DFT results

## In3GaSe4 (P3m1)
HSE06 results
calculated minimum direct energy gap: 0.969 eV

## cinnabar (mercury sulfide), external pressure of 0.5 GPa
HSE06+D3 results
effective mass of electrons: 0.51 m₀
experiment: HgS (sphalerite, F-43m) at ambient pressure: electron mass = 0.045 m_e

## trigonal SrLaPt2P2 (#164), under biaxial strain of +1% in the (0001) plane
r2SCAN results
lattice parameter a: 4.212 Å
lattice constant c: 8.549 Å
density: 8.578 g cm⁻³
average nearest-neighbor distance ⟨dNN⟩: 2.698 Å
minimum distance from Sr to its nearest neighbors: 3.279 Å
distance from Sr to its farthest first-shell neighbor: 3.293 Å

## tetragonal ScPt6Ag (#123), under biaxial strain of +0.8% in the (001) plane
PBEsol results
DOS within ~0.2 eV of EF: 0.945 states/eV per atom
strain energy: 1.752 meV/atom
average in-plane stress (tensile positive): 2.214 GPa

## PbS (R3m)
PBEsol results
volume per atom: 31 A^3/atom
experiment: PbS (Fm-3m): volume = 25.98 Å³/atom (200 K, diffraction)

## Ca2Ir3As4 (P4mm), -1.5% uniaxial strain along [001]
r2SCAN results
lattice parameter a: 4.171 Å
lattice constant c: 9.803 Å
density: 9.312 g cm⁻³
average nearest-neighbor distance ⟨dNN⟩: 2.589 Å
minimum distance from As to its nearest neighbors: 2.373 Å
distance from As to its farthest first-shell neighbor: 2.526 Å

## orthorhombic Ti5In (#65), ε_[010] = +0.75%, uniaxial
r2SCAN results
volume per atom: 18 A^3/atom

## WN2 (R-3m)
HSE06 results
formation energy per atom: 0.5 eV/atom

## γ-CsPbI3 (Pnma)
r2SCAN results
elastic-constant Debye temperature TD: 102.0 K

## monoclinic ordered AgInTe1.5S0.5 (#5)
evGW0@PBEsol results
calculated band-gap energy: 0.8 eV

## tetragonal Y5Cu4Ga (#123), ε_[001] = -1.2%, uniaxial
r2SCAN results
DOS within ~0.2 eV of EF: 0.563 states/eV per atom
uniaxial normal stress (compression negative): -1.308 GPa

## monoclinic Cu2Al2GeO6 (#12)
PBEsol results
effective mass of electrons: 0.61 m₀

## U2W (I4/mmm)
r2SCAN results
lattice parameter a: 3.423 Å
lattice constant c: 9.666 Å
density: 19.35 g cm⁻³
average nearest-neighbor distance ⟨dNN⟩: 2.838 Å

## C8H6Br4 (P-1), at 6 GPa
HSE06+D3 results
volume per atom: 12 A^3/atom
experiment: C8H6Br4 (P-1) at ambient pressure: volume = 14.70 Å³/atom (100 K, diffraction)

## La2CuIrAs2O2 (P-4m2)
r2SCAN results
volume per atom: 18 A^3/atom

## K3SiTe3 (C2/m)
LDA results
remark: doubtful: it includes the strain energy of another functional's geometry
formation energy per atom: -0.8 eV/atom

## Sn2GeSi5 (P1)
MS1 results
reciprocal of the direction-averaged inverse hole effective mass: 0.185 m₀

## RbSbV2O6 (I-42m), at 9 GPa
PBEsol results
net spin moment: 0.0 Bohr magnetons per atom

## rhombohedral CaCdC2O6 (#148)
r2SCAN+D3(BJ) results
calculated minimum direct energy gap: 5.114 eV

## monoclinic C4H7BrClNS2 (#9)
HSE06 results
calculated minimum direct energy gap: 3.532 eV

## cubic YOs2 (#227)
PBEsol results
lowest optical phonon frequency at Γ (imaginary shown as negative): 53.19 cm^-1

## orthorhombic Ca2PtO4 (#65)
BEEF-vdW results
calculated minimum direct energy gap: 1.558 eV

## rhombohedral Ge3Si4C3 (#160)
r2SCAN results
remark: doubtful
DOS within ~0.2 eV of EF: 0.124 states/eV per atom

## Y4Zn3Ga (R-3m), +1.2% uniaxial strain along [1-100]
r2SCAN results
volume per atom: 23 A^3/atom